| Formula | Space group | System | experiment | Method | Remark | Result |
|---|---|---|---|---|---|---|
| RhCo₃Pt₂ | P2/m | - | - | AM05 | - | density of states within about 0.2 eV of the Fermi energy 1.320 states/eV per atom; spin polarisation in the vicinity of the Fermi level -39.73 %; largest on-site spin moment 1.802 μ_B |
| ZrRu₂In | Cmmm | - | - | AM05 | - | density of states within about 0.4 eV of the Fermi energy 0.762 states/eV per atom |
| CuGePTe | R3m | - | - | DFT-LDA | - | formation energy per atom 0.00 eV/atom |
| HfGeO₄ | I4₁/amd | - | - | r2SCAN+D3(BJ) | - | formation energy per atom -2.84 eV/atom |
| ferroselite (FeSe₂) | - | under biaxial strain of +3% in the (010) plane | unstrained FeSe2 (Pnnm): volume = 16.48 Å³/atom (50 K, diffraction) | PET-OMAD-S (machine-learned potential) | - | volume per atom 16.7 Å³ per atom |
| K3AgC4N4 | R3c | - | - | GGA-PBEsol | - | formation energy per atom -0.12 eV/atom |
| Li₂Ba₂ZrS₅ | C2/m | under biaxial strain of -0.5% in the (001) plane | - | WC | - | computed electronic band gap 0.78 eV |
| ordered Cs₂Sr₂As₀.₅P₀.₅Bi | I4mm | - | - | AM05 | doubtful: it includes the strain energy of another functional's geometry | ΔH_mix relative to Cs₂Sr₂AsBi (P4mm) and Cs₂Sr₂PBi (P4mm) -0.233 meV/atom |
| ordered Sr₀.₅Ca₀.₅Ir₂Ge₂ | Cmmm | - | - | r2SCAN+SOC | - | density of states within about 0.4 eV of the Fermi energy 0.280 states/eV per atom |
| WVN | P2/m | - | - | r²SCAN | - | electrical resistivity at 300 K 56.5 μΩ·cm |
| MgScNi | I4mm | - | - | GGA-PBEsol | without LO-TO splitting | top zone-centre optical mode 282 1/cm |
| LaRu | Pm3̄m | - | - | rev-vdW-DF2 | - | density of states within about 0.2 eV of the Fermi energy 0.758 states/eV per atom; Hill-averaged shear modulus G_H 23.99 GPa; E_VRH 66.66 GPa; C11 151.0 GPa; C12 74.89 GPa; C44 17.47 GPa |
| AuPd | P-6m2 | - | - | PET-OMat-S (machine-learned potential) | - | formation energy per atom -0.06 eV/atom |
| ordered MgSn₀.₅Ge₀.₅N₂ | Pmn2₁ | - | - | SCAN+rVV10 | - | electron effective mass 0.19 m_e |
| YHg₂ | P6/mmm | - | volume = 23.23 Å³/atom (diffraction) | DFT-LDA | - | volume per atom 22.2 Å³ per atom |
| ZnPbAsSb | Cc | - | - | HSE | - | volume per atom 29.8 Å³ per atom |
| HfVC | Fmmm | - | - | GGA-PBEsol | - | formation energy per atom -0.15 eV/atom |
| ZrNi₄Zn | F4̄3m | - | - | MS-B86bl | - | formation energy per atom -0.42 eV/atom |
| LaPdMnGe₂ | I4̄m2 | ε_biax = +2% in the (110) plane, all other strains zero | - | HSE | - | computed electronic band gap 0.00 eV |
| Ba2RhTaO6 | Fm-3m | - | - | DFT-LDA | doubtful | hole eff. mass (directional harmonic avg.) 1.947 m_e |
| Mo₃Rh₂Pt | P6̄m2 | - | - | GGA-PBEsol | - | min. optical phonon freq. at Γ (imag. as negative) 71.24 1/cm |
| TaRuNiCu | I-4m2 | - | - | optB88-vdW | - | formation energy per atom -0.17 eV/atom |
| K2AuCl4 | P4/mmm | - | - | HSE | - | formation energy per atom -1.30 eV/atom |
| WPtCu | P4/nmm | ε_biax = +2% in the (110) plane, all other strains zero | - | r²SCAN | - | avg. NN distance r_NN 2.661 Å; shortest W nearest-neighbour distance 2.735 Å; d_max from W to its first coordination shell 2.962 Å |